[r2SCAN] orthorhombic Y2InN (space group Cmcm): bulk modulus B0 = 92 GPa
[r2SCAN] beta-GaSe, temperature: 300, carriers: holes, doping: 19: AMSET hole mobility along the second-best axis at 300 K = 39 cm²/Vs, Fröhlich scattering fraction for holes in the impurity-free crystal at 300 K = 86 %, hole POP scattering rate at 300 K (undoped crystal) = 35.1 per ps, AMSET carrier mobility at a p-type doping level of 10¹⁹ cm⁻³ and T = 300 K = 91 cm²/Vs, σ (p = 10¹⁹ cm⁻³, 300 K, AMSET) = 146 S/cm, maximum p-type power factor along the best axis at 300 K from AMSET = 17.3 μW/(cm K²)
[r2SCAN] Fe2Co4IrPt8Al (space group P4/mmm): ΔEf = -0.29 eV/atom
[a learned potential, on a structure that the potential relaxed and DFT didn't] CsTi3W6Si18N36 (space group P-6m2): volume of the MLFF-optimized structure without DFT optimization = 13.04 A^3/atom, ΔEf with both energy and relaxation from an ML potential instead of DFT = -1.051 eV/atom, energy relative to competing phases from a machine-learning potential, on a geometry optimized with the potential but not with DFT = 73 meV atom⁻¹
[PBEsol] tetragonal BaB3P5 (space group P-42_1m): ρ = 3.70 g cm⁻³, energy relative to the most stable decomposition products = 156 meV atom⁻¹, total DOS at the Fermi energy = 0.10 per eV per atom
[r2SCAN+rVV10] Mg2Al2Te2SeS2 (space group P-3m1): mean atomic volume = 24.7 A^3/atom
[r2SCAN+rVV10] TiZnAl17As19 (space group P1): ρ = 3.83 g cm⁻³, energy relative to the most stable decomposition products = 39 meV atom⁻¹, cohesive energy Ec = 3.95 eV/atom
[r2SCAN+rVV10] cinnabar-type HgSe (space group P3221): ΔEf = -0.25 eV/atom; vs experiment: HgSe (F-43m): formation enthalpy -43.3 kJ/mol
[r2SCAN+rVV10] orthorhombic Hg3Te2Se (space group Imm2): net magnetic moment μ = 0.00 Bohr magnetons per atom
[HSE06+D3] IrRe7Te8Se8Cl32 (space group P1) (remark: the magnetic order is undecided): net magnetic moment μ = 0.04 Bohr magnetons per atom
[r2SCAN+rVV10] Ca2BiRu2O7 (space group Cmc21), (310) surface: surface energy = 1.29 J/m²
[r2SCAN+U] monoclinic Cs2CrO4 (1 0 0) surface (space group C2/m), NM calculation: E_vac − E_VBM = 4.91 eV
[r2SCAN+rVV10] PaCu2As2 (space group C2/m): ΔEf = -0.58 eV/atom
[r2SCAN] monoclinic Hf2GaAl (3 1 -2) surface (space group C2/m): surface energy = 1.76 J/m²
[r2SCAN+rVV10] monoclinic Zn3SnO2F6 (space group P2/m): shear modulus G = 48 GPa, modulus of elasticity = 129 GPa
[r2SCAN] triclinic Li7AlNb2O10 (1 -1 0) surface (space group P-1): surface energy = 0.97 J/m²
[r2SCAN+rVV10] hexagonal Hf5Pt2Cu3In3Sn2 (space group P6_3mc): bulk modulus B0 = 125 GPa
[r2SCAN+rVV10, against HSE06's band edges] orthorhombic Al5AsP4 (space group Cmc2_1), Si on the P site: acceptor ionisation energy (EA − EV) = 0.68 eV, deepest defect transition level, from the nearer of the VBM and CBM = 0.68 eV, acceptor-related emission peak energy = 1.72 eV, classical carrier capture barrier ΔEb = 3.68 eV
[r2SCAN] wolframite-type InNbO4: mean atomic volume = 12.1 A^3/atom; vs experiment: volume 11.96 Å³/atom (diffraction)
[RPBE] rock-salt ScSb (1 0 0) surface (space group Fm-3m): Ead of O using RPBE = -0.45 eV
[r2SCAN] orthorhombic NbGe2 (space group Pnma): mean atomic volume = 17.0 A^3/atom
[r2SCAN] GaSb-I: ρ = 5.51 g cm⁻³, energy relative to the most stable decomposition products = -232 meV atom⁻¹, cohesive energy Ec = 2.92 eV/atom; vs experiment: density 5.6 g/cm³ (solid at its melting point), cohesive energy 584 kJ/mol, or 3.03 eV per atom (zincblende, 298 K, atomization enthalpy from thermochemical data)
[r2SCAN] monoclinic TiW2O6 (0 2 1) surface (space group P2_1/c): E_vac − E_VBM = 4.94 eV
[r2SCAN] YAl4N5 (space group P63mc): shear modulus G = 110 GPa, modulus of elasticity = 274 GPa
[HSE06] monoclinic CdBe3S4 (space group P2_1): theoretical direct gap Eg^dir = 4.55 eV
[r2SCAN] SrCu4Al (space group Cmmm): ΔEf = -0.14 eV/atom
[r2SCAN+rVV10] orthorhombic Ge2Te2Se (space group Cmc2_1): ΔEf = -0.05 eV/atom
[r2SCAN] monoclinic CeZr2N4 (space group C2/m), neutral N-site vacancy: change in total cell magnetization due to one vacancy = 0.00 μB
[r2SCAN+rVV10] CuPN2 (space group I-42d), (213) surface (remark: may be polar): surface energy = 1.89 J/m²
[the study of doping limits (r2SCAN+rVV10, against HSE06's band edges)] SnSi7 (space group I-42m): Fermi-level limit for hole doping, measured upward from the top of the valence band = -1.38 eV, upper limit of the Fermi level under n-type doping, measured down from the CBM = -1.07 eV
[r2SCAN] orthorhombic BaLa6Al2ThN6 (space group Amm2): ΔEf = -1.23 eV/atom
[r2SCAN] tetragonal LiCu4O5 (space group I4/m), NM calculation: ρ = 5.67 g cm⁻³, cohesive energy Ec = 3.99 eV/atom, total DOS at the Fermi energy = 0.431 per eV per atom